First-principles data

## YAsTe (P4/nmm), at 4.5 GPa
PET-OMat-S (machine-learned potential) results
remark: without LO-TO splitting
highest Γ-point phonon frequency: 201 1/cm

## Hf₂FeRh (P4/mmm, No. 123)
WC results
net magnetization: 0.2 μB per atom

## YPtAuAg (I4̄m2, No. 119)
DFT (PBEsol) results
remark: without LO-TO splitting
highest Γ-point phonon frequency: 193 1/cm

## Sc₂NbB₆ (P6/mmm, No. 191)
OFR2 results
V/N: 10 Å3/atom

## GaAlB₃N₅ (R3m, No. 160)
DFT (r2SCAN) results
V/N: 8 Å3/atom

## W (P6/mmm)
DFT-LDA results
V/N: 16 Å3/atom
expt.: W (Im-3m): volume = 15.85 Å³/atom (298 K, diffraction)

## NiGaAs (P4/nmm, No. 129)
DFT (PBEsol) results
density of states within about 0.2 eV of the Fermi energy: 0.406 states/eV per atom
polarization-averaged intraband plasma energy: 4.779 eV
ħω_p,ab: 4.717 eV
Drude plasma frequency for light polarized along c: 4.902 eV
ρ_0λ averaged over transport directions: 12.40 10⁻¹⁶ Ω m²
basal-plane ρλ: 13.09 10⁻¹⁶ Ω m²

## AgV4GaC2 (P-6m2)
DFT (r2SCAN) results
density ρ: 6.935 g/cm³
mean NN distance: 2.194 angstrom
length of lattice vector a: 2.915 angstrom
unit cell dimension c: 13.19 angstrom
average Ag-site bond length (12 nearest neighbors): 2.891 angstrom